Calculated properties

With DFT (PBE), we obtain for ordered In$_{0.5}$Al$_{0.5}$N (P3m1) (remark: without LO-TO splitting) a maximum zone-center phonon frequency (no LO-TO splitting) of 689 cm-1.
Experiment gives Bi (R-3m) a volume of 35.39 Å³/atom (diffraction). Calculations on Bi-V with DFT (PBE) yield a volume of 31.6 Å^3/atom.
With PET-OMat-S (machine-learned potential), we obtain for Pd$_2$CuIn (P3m1) a min. optical phonon freq. at Γ (imag. as negative) of 63.92 cm-1.
With PET-OMAD-S (machine-learned potential), we obtain for Na$_2$HgO$_2$ (I4/mmm) (under 5 GPa) a lattice thermal conductivity at 300 K, averaged over x, y and z of 9.268 W m⁻¹ K⁻¹, a basal-plane (⊥ c) lattice thermal conductivity at T = 300 K of 9.189 W m⁻¹ K⁻¹, a κ$_L$,c(300 K) of 9.425 W m⁻¹ K⁻¹ and an isotopically pure lattice thermal conductivity κ$_{pure}$ at 300 K, averaged over x, y and z of 9.341 W m⁻¹ K⁻¹.
Calculations on tetragonal BaO$_2$ with HSE06@PBE yield a computed minimum vertical band gap of 3.953 eV.
With DFT (PBEsol), we obtain for Ta2NbCN2 (P-6m2) an intrinsic resistivity at 300 K of 19.9 μΩ-cm.
In the lab, Li3Sb (Fm-3m) shows a smallest direct gap of 3.1 eV (film, optical). Calculations on β-Li$_3$Sb with PBE0@PBE yield a computed minimum vertical band gap of 3.796 eV.
Calculations on rock-salt LiF with GLLB-SC yield a m$_e$* of 0.90 m_e.